Q: What does PBE give for TiNbS4 (space group P-4m2)?
A: The total magnetic moment per atom is 0.16 μB/atom.

Q: What does PBE give for MnCoOS (space group Cm) (-1% uniaxial strain along [010])?
A: The total magnetic moment per atom is 0.01 μB/atom.

Task: estimate the LDA result for YMoSe3 (space group P3m1) (under uniaxial strain of -1.5% in the [11-20] direction).
Answer: total magnetic moment per atom 0.00 μB/atom

Task: estimate the PBEsol result for PdNi3 (space group Fm-3m) (pressure: 6 GPa).
Answer: total magnetic moment per atom 0.47 μB/atom
In experiments on Ni0.75Pd0.25 (alloy, Fm-3m) at ambient pressure, the saturation moment per atom is 0.59 μB.

Q: What does PBE give for a 2D sheet of Fe2BiCl?
A: The total magnetic moment per atom is 1.26 μB/atom.

Q: What does PBE give for Heusler TiCo2Sn (space group Fm-3m)?
A: The total magnetic moment per atom is 0.50 μB/atom.
In experiments on TiCo2Sn (Fm-3m), the saturation moment per atom is 0.5 μB (low temperature compared to Tc, SQUID magnetometry).

Task: estimate the PBEsol+U result for cupric selenate (CuSeO4) (space group Cmcm).
Answer: total magnetic moment per atom 0.17 μB/atom

Task: estimate the PBE+U result for NaMgFeF6 (space group P-31c).
Answer: total magnetic moment per atom 0.00 μB/atom

Q: What does PBE0 give for spinel nickel orthogermanate (AFM, alternating (001) planes)?
A: The total magnetic moment per atom is 0.00 μB/atom.

Task: estimate the PBE+U result for NiZr2O5 (space group Cmcm).
Answer: total magnetic moment per atom 0.00 μB/atom

Q: What does PBEsol give for CaLa2FeO6 (space group R-3) (+1% uniaxial strain along [0001])?
A: The total magnetic moment per atom is 0.20 μB/atom.

Task: estimate the PBEsol+U result for LiCoF4 (space group P2_1/c) (remark: not the ground state).
Answer: total magnetic moment per atom 0.67 μB/atom